Computed values

Calculations on HfZrS3Te [Cm] (+1.5% biaxial strain in the (100) plane) with r2SCAN+D3(BJ) (remark: without LO-TO splitting) yield an ω$_{max}$(Γ) of 307 cm^-1.
Calculations on CuBa$_2$ [I4/mmm] with MACE-MPA-0 (machine-learned potential) yield a lowest zone-center optical phonon frequency (negative if imaginary) of 41.64 cm^-1.
Calculations on Pd$_2$VTiSi$_4$ [P4/mmm] with PBEsol yield a bulk modulus B$_0$ of 173 GPa.
Calculations on ZnHg$_2$CdTe$_4$ [I$\bar{4}$] with r2SCAN (remark: without LO-TO splitting) yield an ω$_{max}$(Γ) of 170 cm^-1.
With r2SCAN, we obtain for In$_2$S [Cmcm] a formation energy of -0.4 eV atom⁻¹.
With rVV10, we obtain for AuS$_2$Cl [C222$_1$] a mean atomic volume of 25 Å³/atom.
With MS1, we obtain for merenskyite (PdTe$_2$) (-2% uniaxial deformation along [11$\bar{2}$0]) a calculated energy band gap of 0.0 eV. When unstrained PdTe2 (P-3m1) is measured, the band gap is 0 eV (a metal, no gap).
Calculations on CuBa$_2$O$_2$F [R$\bar{3}$m] with PET-OMAD-S (machine-learned potential) yield a lowest zone-center optical phonon frequency (negative if imaginary) of 45.57 cm^-1.
With r2SCAN-L, we obtain for ZrSi [Fm$\bar{3}$m] a formation energy of -0.7 eV atom⁻¹. In the lab, ZrSi (phase not stated) shows a formation enthalpy of -159 kJ/mol.
Calculations on SnPb$_2$S$_3$ [Immm] with PBEsol (remark: without LO-TO splitting) yield an ω$_{max}$(Γ) of 207 cm^-1.
With DD-r2SCANH, we obtain for KScTeSe [P1] a calculated energy band gap of 2.3 eV.
With PET-OMAD-S+D3(BJ) (machine-learned potential), we obtain for AlNaI$_4$ [I$\bar{4}$] (in the unit cell of CuAlI$_4$) a lowest zone-center optical phonon frequency (negative if imaginary) of 35.68 cm^-1.
With PBEsol, we obtain for Cd$_2$Si$_2$P$_3$Sb [C2] (in the unit cell of Cd$_2$Si$_2$P$_3$As) a calculated minimum direct band gap of 0.618 eV.
Calculations on RhNaO$_2$ [R3m] with PBEsol (remark: doubtful) yield a lowest zone-center optical phonon frequency (negative if imaginary) of 151.7 cm^-1.
With r2SCAN, we obtain for PdCoNb [Imm2] a mean atomic volume of 14 Å³/atom.
Calculations on SnMo$_3$S$_7$Se [P3m1] with HSE12s yield a calculated minimum direct band gap of 1.023 eV.